YPtP2 (I-4m2); HSE06; elastic constant C13: 103.0 GPa; elastic constant C33: 260.3 GPa; elastic constant C44: 96.55 GPa; Poisson's ratio (Hill average): 0.275; longitudinal speed of sound in a polycrystal: 5.418 km/s; transverse speed of sound in a polycrystal: 3.017 km/s
MgZn2In2Se6 (P1); r2SCAN; formation energy: -0.88 eV per atom
EuCuGe3 (I4mm); r2SCAN (remark: without LO-TO splitting); highest zone-center phonon frequency: 228 cm⁻¹
CaMgIn2 (Fm-3m); SevenNet-l3i5 (machine-learned potential); lowest optical phonon at the zone centre (negative if imaginary): 77.42 cm⁻¹
ZrIr2Zn (Fm-3m); HSE06; density of states within about 0.2 eV of the Fermi level: 0.056 states/eV per atom
Ag2AsS3 (Imm2); MACE-MPA-0 (machine-learned potential) (remark: without LO-TO splitting); highest zone-center phonon frequency: 334 cm⁻¹
Ca2PF (Pmmn), +2% (001) biaxial strain; r2SCAN; lowest optical phonon at the zone centre (negative if imaginary): 91.94 cm⁻¹
Y2ZrN3 (P-3m1); mBEEF; calculated band gap: 0.00 eV
GaN (R3m), +1.6% (0001) biaxial strain, out-of-plane dimension fixed; PBEsol (remark: without LO-TO splitting); highest zone-center phonon frequency: 682 cm⁻¹ [lab value: unstrained GaN (F-43m): highest zone-centre phonon = 552 cm⁻¹]
BaHfSb2 (R-3m); PBEsol; elastic Debye temperature: 201.8 K
AgBiOSe (P4/nmm); SevenNet-l3i5+D3(BJ) (machine-learned potential); elastic constant C44: 19.48 GPa; Poisson's ratio (Hill average): 0.356; longitudinal speed of sound in a polycrystal: 3.564 km/s; transverse speed of sound in a polycrystal: 1.685 km/s; elastic Debye temperature: 212.8 K
SrMgO2 (P4/mmm); rigid-ion Morse (force field); elastic constant C44: 43.10 GPa; Poisson's ratio (Hill average): 0.259; longitudinal speed of sound in a polycrystal: 6.285 km/s; transverse speed of sound in a polycrystal: 3.586 km/s; elastic Debye temperature: 492.5 K
MgHg2Zn3Se6 (P3m1); PBEsol; elastic constant C33: 102.0 GPa; elastic constant C44: 15.76 GPa; Poisson's ratio (Hill average): 0.347; longitudinal speed of sound in a polycrystal: 3.647 km/s; transverse speed of sound in a polycrystal: 1.764 km/s; elastic Debye temperature: 201.7 K
Ga2Te5 (C2/m); r²SCAN+rVV10; hole mass (harmonic mean over directions): 0.286 m_e
AuCu2SbS4 (I-42m); HSE06; formation energy: -0.20 eV per atom
HgPbSe2 (P-4m2); PET-OMat-S (machine-learned potential); volume: 35.7 Å³ per atom
SrCaZn2Cl8 (I-4), +5.4% [001]/[110] shear strain; TASK; calculated band gap: 6.42 eV
HfVCSi (Pmn21); PET-MAD-S 1.6 (machine-learned potential); lowest optical phonon at the zone centre (negative if imaginary): 104.0 cm⁻¹
Al3InPAs3 (Cm); HSE06; calculated band gap: 0.00 eV
Mg2ZrTi (P4mm); r2SCAN; lattice constant a: 2.987 Å; lattice constant c: 9.561 Å; density: 3.653 g/cm³; mean distance to the nearest neighbour: 2.982 Å
HfNbC2 (R-3m); r2SCAN; density of states within about 0.2 eV of the Fermi level: 0.307 states/eV per atom; mean Fermi velocity: 6.640 10⁵ m/s; Drude plasma energy (mean over directions): 5.820 eV; Drude plasma energy (in the basal plane): 5.745 eV; Drude plasma energy (along c): 5.968 eV; resistivity times mean free path, ρλ (mean over directions): 10.72 10⁻¹⁶ Ω m²
Tl2SnPbTe3 (Cm); LDA; formation energy: -0.23 eV per atom
Ga2Al3As5 (Cm); HSE03; bulk modulus: 73 GPa
Mg3Pt6Co2Ni (C2/m); PBEsol; bulk modulus: 185 GPa